PBEsol run on intermetallic CrIr₂Ni₉ (P4/mmm) finished: E_f = 0.04 eV per atom
HSE06 run on Sc2MoO6 (I-42m) finished: calculated band gap = 4.50 eV
HSE06+D3 run on C₂₄H₁₂ (P2₁/c) finished: unit-cell edge length a = 9.920 angstrom, unit cell dimension b = 4.762 angstrom, lattice parameter c = 15.79 angstrom, mass density = 1.429 g/cm^3, average nearest-neighbour interatomic distance = 1.193 angstrom, conventional unit-cell parameter β = 110.7 ° [experiment: a = 10.049, c = 16.094 Å (on the paper's own axes)]
TASK run on CI₃F₃Si (C2/m), at a pressure of 1.5 GPa finished: calculated band gap = 4.08 eV
PBEsol run on InAlSb2 (R3m), -1% biaxial strain in the (0001) plane (remark: without LO-TO splitting) finished: highest-frequency Γ mode without LO–TO splitting = 310 1/cm
r2SCAN run on PbHg₄S₃Se₂ (I4mm) finished: cell volume per atom = 23.5 Å^3/atom
MS-PBEl run on strontium phosphide SrP (P6₃/mmc), NiAs-type starting geometry (remark: doubtful: it includes the strain energy of another functional's geometry) finished: E_f = -0.61 eV per atom
HSE06 run on indium tin sulfide In₂SnS (I4̄2d), biaxially strained by +3% in the (001) plane finished: calculated band gap = 0.00 eV
PET-OMAD-S (machine-learned potential) run on Ba2CaS3 (P-3m1) finished: C44 = 37.68 GPa, ν (Hill average) = 0.259, longitudinal sound velocity v_l (polycrystalline) = 4.619 km s⁻¹, transverse elastic wave velocity in the polycrystal = 2.635 km s⁻¹, Debye temperature from elastic constants = 285.4 K
PET-MAD-S 1.6 (machine-learned potential) run on Zn₂Hg₂SSe₃ (P3m1), fixed Cd₂Hg₂SSe₃ cell finished: C44 = 18.71 GPa, ν (Hill average) = 0.234, longitudinal sound velocity v_l (polycrystalline) = 3.150 km s⁻¹, transverse elastic wave velocity in the polycrystal = 1.857 km s⁻¹, Debye temperature from elastic constants = 200.8 K
MACE-MPA-0 (machine-learned potential) run on yttrium cobalt iron germanide YCoFeGe₂ (I4̄m2) finished: C44 = 71.44 GPa, ν (Hill average) = 0.287, longitudinal sound velocity v_l (polycrystalline) = 5.370 km s⁻¹, transverse elastic wave velocity in the polycrystal = 2.935 km s⁻¹, Debye temperature from elastic constants = 386.8 K
r2SCAN run on ZrFePd2 (I4/mmm) finished: mass density = 9.477 g/cm^3, average nearest-neighbour interatomic distance = 2.814 angstrom, unit-cell edge length a = 3.982 angstrom, lattice parameter c = 7.955 angstrom, mean bond length between the Zr site and its 12 nearest neighbours = 2.815 angstrom